DFT results

Task: estimate the LDA result for Rb3SF [No. 221].
Answer: atomic volume 26.8 Å3/atom

Q: What does rVV10 give for MnMoO4 [No. 15] (remark: not the ground state)?
A: The atomic volume is 12.1 Å3/atom.
In the lab, MnMoO4 (C2/m) shows a volume of 14.23 Å³/atom (diffraction).

Q: What does EAM (force field) give for MoAu5 [No. 10] (ε_biax = +0.8% in the (001) plane)?
A: The atomic volume is 17.2 Å3/atom.

Q: What does MACE-MPA-0 (machine-learned potential) give for CuNbSe3 [No. 12]?
A: The atomic volume is 23.5 Å3/atom.

Task: estimate the GFN1-xTB (tight binding) result for Sn3GeSi2 [No. 20].
Answer: atomic volume 27.8 Å3/atom

Task: estimate the HSE06 result for Cs3Au2I [No. 123].
Answer: atomic volume 45.0 Å3/atom

Task: estimate the r2SCAN result for Ge3Se4 [No. 12].
Answer: atomic volume 23.0 Å3/atom

Task: estimate the GFN1-xTB (tight binding) result for Ga5NP4 [Imm2].
Answer: atomic volume 20.5 Å3/atom